Calculated properties

- tetragonal TaNbS2F4 (No. 123), -2% uniaxial strain along [100]: GGA-PBEsol lattice constant c 9.354 Å, density 4.563 g/cm³, mean distance to the nearest neighbour 2.080 Å, shortest distance from Nb to its first shell of neighbours 1.985 Å, longest distance from Nb to its first shell of neighbours 2.028 Å, mean transverse strain 0.119 %
- trigonal In2AlN2Sb (No. 156): GGA-PBE (remark: doubtful) density of states within about 0.2 eV of the Fermi level 0.235 states/eV per atom
- hexagonal Co3Zn2O8 (No. 186), -0.5% biaxial strain in the (0001) plane: r²SCAN volume 9.8 Å³/atom
- tetragonal ScAlN2 (No. 123), -1.5% biaxial strain in the (100) plane: GGA-PBE (remark: without LO-TO splitting) highest zone-center phonon frequency 649 cm-1
- orthorhombic CuCoPtNi (No. 47), +1.5% biaxial strain in the (100) plane: GGA-PBE net magnetic moment 0.69 μB/atom
- monoclinic Hf2Sn2Se3S5 (No. 8), +4.5% shear strain between [010] and [100]: optB88-vdW theoretical band gap 0.00 eV
- hexagonal Mg3Ir (No. 194), +3% biaxial strain in the (0001) plane: GGA-PBEsol density of states within about 0.2 eV of the Fermi level 0.359 states/eV per atom, energy relative to the unstrained cell 19.37 meV/atom, mean in-plane stress, positive in tension 5.304 GPa
- hexagonal HfNbN2 (No. 187): GGA-PBEsol formation energy -1.55 eV/atom
- cubic RbAlO2 (No. 227): GGA-PBEsol theoretical smallest direct gap 3.364 eV
- rhombohedral Li2IrFeO4 (No. 166): GGA-PBE (remark: doubtful: the run may have ended in a false, metastable or unconverged electronic or spin state) density of states within about 0.2 eV of the Fermi level 0.974 states/eV per atom, spin polarisation near the Fermi level 2.54 %, largest spin moment on one atom 1.871 μB
- tetragonal MnO2 (No. 136), on the lattice of PtO2: GGA-PBEsol net magnetic moment 1.00 μB/atom
- wurtzite InN (No. 186): GGA-PBEsol (remark: without LO-TO splitting) highest zone-center phonon frequency 562 cm-1; vs experiment: InN (F-43m): highest zone-centre phonon 457 cm⁻¹ (film, Raman scattering)
- Hg3Zn2Se2Te3 (R3m), +2.4% uniaxial strain along [11-20], other dimensions held: Stillinger-Weber (force field) energy relative to the unstrained cell 3.820 meV/atom, uniaxial stress, positive in tension 1.779 GPa
- orthorhombic In3PSb2 (No. 44): GGA-PBEsol lattice constant a 4.458 Å, lattice constant b 13.38 Å, lattice constant c 6.290 Å, density 5.478 g/cm³, mean distance to the nearest neighbour 2.643 Å, shortest distance from Sb to its first shell of neighbours 2.798 Å
- trigonal Si2SeCTe5 (No. 156): rev-vdW-DF2 density 5.900 g/cm³, mean distance to the nearest neighbour 2.727 Å, lattice constant a 3.943 Å, lattice constant c 16.41 Å
- marcasite RuP2: AM05 mean electron effective mass 0.64 m_e
- rhombohedral Zr3Si3N8 (No. 146): HSE06@PBE theoretical smallest direct gap 3.859 eV
- trigonal TaNbCN (No. 156): PET-MAD-S 1.6 (machine-learned potential) bulk modulus 222 GPa
- cubic Ba2TiSnO6 (No. 225): MACE-MPA-0+D3(BJ) (machine-learned potential) formation energy -2.89 eV/atom
- C15 ZrV2, -1.2% biaxial strain in the (001) plane: AM05 density of states within about 0.2 eV of the Fermi level 1.912 states/eV per atom, energy relative to the unstrained cell 1.273 meV/atom, mean in-plane stress, positive in tension -0.948 GPa
- C40 TaGe2, -3% biaxial strain in the (10-10) plane: PET-MAD-S 1.6 (machine-learned potential) volume 15.2 Å³/atom; vs experiment: unstrained TaGe2 (P6222): volume 15.79 Å³/atom (diffraction)
- tetragonal CaGe3Se2S2 (No. 123): GGA-PBEsol bulk modulus 65 GPa
- trigonal W3ZrS4Te4 (No. 156): DFT-LDA theoretical band gap 0.00 eV
- trigonal Ni2Al (No. 164), +2% biaxial strain in the (11-20) plane: DFT-LDA volume 11.1 Å³/atom